First-principles data

PET-MAD-S 1.6 (machine-learned potential) predicts that rhombohedral BaPdAlGa in R3m, No. 160 has a shear modulus (Hill average) of 25.10 GPa, a Young's modulus (Hill average) of 65.98 GPa, an elastic constant C11 of 121.2 GPa, an elastic constant C12 of 64.98 GPa, an elastic constant C13 of 24.43 GPa and an elastic constant C33 of 85.87 GPa.
PET-MAD-S 1.6+D3(BJ) (machine-learned potential) gives rhombohedral PdPbF6 in R-3, No. 148 a shear modulus (Hill average) of 9.20 GPa, a Young's modulus (Hill average) of 24.89 GPa, an elastic constant C11 of 43.32 GPa, an elastic constant C12 of 21.50 GPa, an elastic constant C13 of 20.76 GPa and an elastic constant C33 of 40.21 GPa.
MACE-MPA-0 (machine-learned potential) gives orthorhombic Ba4LiAg3P4 in Imm2, No. 44 a shear modulus (Hill average) of 29.98 GPa, a Young's modulus (Hill average) of 74.96 GPa, a highest zone-centre vibration of the computed cell of 324.4 cm⁻¹, an energy of mixing from BaAgP and BaLiP in the P63/mmc structure of -0.592 meV/atom, a Poisson's ratio (Hill average) of 0.250 and a longitudinal speed of sound in a polycrystal of 4.113 km/s.
PET-OMAD-S (machine-learned potential) predicts that InAl3P2Sb2 in Cmm2 has a shear modulus (Hill average) of 28.84 GPa, a Young's modulus (Hill average) of 74.72 GPa, a Poisson's ratio (Hill average) of 0.296, a Vickers hardness (empirical estimate) of 4.354 GPa, a longitudinal speed of sound in a polycrystal of 4.948 km/s and a transverse speed of sound in a polycrystal of 2.665 km/s.
DFT-r2SCAN gives rhombohedral AlN in R3m, No. 160 a shear modulus (Hill average) of 134.2 GPa, a Young's modulus (Hill average) of 332.6 GPa, an energy relative to the wurtzite structure of 15.07 meV/atom, a Poisson's ratio (Hill average) of 0.239 and a Vickers hardness (empirical estimate) of 20.26 GPa. Measurements on AlN (P63mc) find a shear modulus of 137 GPa (ceramic, 298 K), a Young's modulus of 345 GPa (bulk value) and a Poisson's ratio of 0.26. Measurements on AlN (hexagonal, P63mc) find a Vickers hardness of 1225 kgf/mm², or 12.01 GPa.
PET-OMAD-S (machine-learned potential) predicts that MgCd3Hg2Se6 in P3m1 has a shear modulus (Hill average) of 13.02 GPa, a Young's modulus (Hill average) of 35.92 GPa, an elastic constant C11 of 68.16 GPa, an elastic constant C12 of 44.45 GPa, an elastic constant C13 of 36.12 GPa and an elastic constant C33 of 77.64 GPa.
DFT-PBEsol gives trigonal Cd5ZnSe4Te2 in P3m1, No. 156 a shear modulus (Hill average) of 14.60 GPa, a Young's modulus (Hill average) of 39.78 GPa, an elastic constant C11 of 66.35 GPa, an elastic constant C12 of 39.52 GPa, an elastic constant C13 of 34.61 GPa and an elastic constant C33 of 83.87 GPa.
DFT-r2SCAN gives tetragonal Al2BP3 in I-4m2, No. 119 a shear modulus (Hill average) of 66.39 GPa, a Young's modulus (Hill average) of 164.9 GPa, an elastic constant C11 of 199.7 GPa, an elastic constant C12 of 34.55 GPa and an elastic constant C13 of 72.13 GPa.
MACE-MPA-0 (machine-learned potential) gives rhombohedral Ti2Cr3Mo in R-3m, No. 166 a shear modulus (Hill average) of 52.54 GPa, a Young's modulus (Hill average) of 143.8 GPa, a highest zone-centre vibration of the computed cell of 316.1 cm⁻¹, an energy of mixing from TiCr2 and TiMo2 in the Fd-3m structure of 41.93 meV/atom, a Poisson's ratio (Hill average) of 0.368 and a longitudinal speed of sound in a polycrystal of 6.135 km/s.
PET-MAD-S 1.6 (machine-learned potential) predicts that trigonal Sc2PtGa3 in P3m1, No. 156 has a shear modulus (Hill average) of 45.62 GPa, a Young's modulus (Hill average) of 117.5 GPa, an elastic constant C11 of 169.6 GPa, an elastic constant C12 of 97.76 GPa, an elastic constant C13 of 52.54 GPa and an elastic constant C33 of 118.4 GPa.
PET-OMAD-S (machine-learned potential) predicts that cubic Nb3Mo5 in Im-3m, No. 229 has a shear modulus (Hill average) of 70.20 GPa, a Young's modulus (Hill average) of 190.1 GPa, an elastic constant C11 of 360.4 GPa, an elastic constant C12 of 145.4 GPa, an elastic constant C44 of 52.44 GPa and a Poisson's ratio (Hill average) of 0.354.
MACE-MPA-0 (machine-learned potential) predicts that orthorhombic Ca2Zn3 in Immm, No. 71 has a shear modulus (Hill average) of 18.30 GPa, a Young's modulus (Hill average) of 47.41 GPa, a Poisson's ratio (Hill average) of 0.295, a longitudinal speed of sound in a polycrystal of 3.981 km/s, a transverse speed of sound in a polycrystal of 2.146 km/s and an elastic Debye temperature of 250.5 K.
PET-MAD-S 1.6 (machine-learned potential) predicts that orthorhombic La2CuAuZn4Ge2 in Amm2, No. 38 has a shear modulus (Hill average) of 32.49 GPa, a Young's modulus (Hill average) of 86.26 GPa, a highest zone-centre vibration of the computed cell of 231.8 cm⁻¹, an energy of mixing from LaAuZn2Ge and LaCuZn2Ge in the I4mm structure of 0.084 meV/atom, a Poisson's ratio (Hill average) of 0.328 and a longitudinal speed of sound in a polycrystal of 3.956 km/s.
GAM predicts that KGaSi in P-6m2 has a shear modulus (Hill average) of 23.84 GPa, a Young's modulus (Hill average) of 57.66 GPa, an elastic constant C11 of 112.9 GPa, an elastic constant C12 of 26.94 GPa and an elastic constant C13 of 2.30 GPa.
PET-OMat-S (machine-learned potential) predicts that trigonal BaYPd2P2 in P-3m1, No. 164 has a shear modulus (Hill average) of 31.06 GPa, a Young's modulus (Hill average) of 82.97 GPa, an elastic constant C11 of 145.9 GPa, an elastic constant C12 of 92.24 GPa, an elastic constant C13 of 49.53 GPa and an elastic constant C33 of 108.2 GPa.
PET-MAD-S 1.6 (machine-learned potential) predicts that monoclinic Mg4Hg2Se4TeS in Cm, No. 8 has a shear modulus (Hill average) of 16.14 GPa, a Young's modulus (Hill average) of 43.31 GPa, a Poisson's ratio (Hill average) of 0.342, a longitudinal speed of sound in a polycrystal of 3.728 km/s, a transverse speed of sound in a polycrystal of 1.826 km/s and an elastic Debye temperature of 201.4 K.
PET-MAD-S 1.6 (machine-learned potential) predicts that triclinic Cu2TlAlS3Se in P1, No. 1 has a shear modulus (Hill average) of 26.82 GPa, a Young's modulus (Hill average) of 71.28 GPa, a Poisson's ratio (Hill average) of 0.329, a longitudinal speed of sound in a polycrystal of 4.472 km/s, a transverse speed of sound in a polycrystal of 2.257 km/s and an elastic Debye temperature of 272.9 K.
MACE-MPA-0 (machine-learned potential) gives orthorhombic Ni5AgSn2 in Amm2, No. 38 a shear modulus (Hill average) of 48.66 GPa, a Young's modulus (Hill average) of 130.9 GPa, a Poisson's ratio (Hill average) of 0.345, a longitudinal speed of sound in a polycrystal of 4.633 km/s, a transverse speed of sound in a polycrystal of 2.256 km/s and an elastic Debye temperature of 314.1 K.
DFT-PBEsol predicts that YAlO2S in P4mm has a shear modulus (Hill average) of 68.60 GPa, a Young's modulus (Hill average) of 174.1 GPa, an elastic constant C11 of 248.4 GPa, an elastic constant C12 of 111.4 GPa and an elastic constant C13 of 65.54 GPa.
PET-OMat-S (machine-learned potential) predicts that NbCoSi2 in P4/nmm has a shear modulus (Hill average) of 108.3 GPa, a Young's modulus (Hill average) of 267.6 GPa, an elastic constant C11 of 284.8 GPa, an elastic constant C12 of 132.0 GPa, an elastic constant C13 of 105.5 GPa and an elastic constant C33 of 266.4 GPa.
PET-OMat-S (machine-learned potential) gives orthorhombic HfZr2Au3Ag3Zn3 in Imm2, No. 44 a shear modulus (Hill average) of 23.04 GPa, a Young's modulus (Hill average) of 64.91 GPa, a highest zone-centre vibration of the computed cell of 186.1 cm⁻¹, an energy of mixing from HfAuAgZn and ZrAuAgZn in the F-43m structure of -0.161 meV/atom, a Poisson's ratio (Hill average) of 0.409 and a longitudinal speed of sound in a polycrystal of 3.627 km/s.
PET-OMat-S (machine-learned potential) predicts that cubic Cd4SO3 in P-43m, No. 215 has a shear modulus (Hill average) of 16.84 GPa, a Young's modulus (Hill average) of 47.15 GPa, a highest zone-centre vibration of the computed cell of 397.6 cm⁻¹, an energy of mixing from CdS and CdO in the F-43m structure of 44.39 meV/atom, a Poisson's ratio (Hill average) of 0.400 and a longitudinal speed of sound in a polycrystal of 4.181 km/s.
DFT-PBEsol gives K2Li2TiSe4 in C2/m a shear modulus (Hill average) of 21.52 GPa, a Young's modulus (Hill average) of 53.37 GPa, a Poisson's ratio (Hill average) of 0.240, a longitudinal speed of sound in a polycrystal of 4.102 km/s and a transverse speed of sound in a polycrystal of 2.399 km/s.
DFT-PBEsol predicts that tetragonal YVO4 in I4_1/amd, No. 141 has a shear modulus (Hill average) of 50.70 GPa, a Young's modulus (Hill average) of 135.5 GPa, an elastic constant C11 of 248.0 GPa, an elastic constant C12 of 50.60 GPa, an elastic constant C13 of 87.16 GPa and an elastic constant C33 of 316.0 GPa. Experiment gives YVO4 (I41/amd) a Young's modulus of 133 GPa, a C11 of 244.5 GPa (zircon, 300 K, ultrasonic), a C12 of 48.9 GPa, a C13 of 81.2 GPa and a C33 of 313.7 GPa (zircon, 300 K, ultrasonic).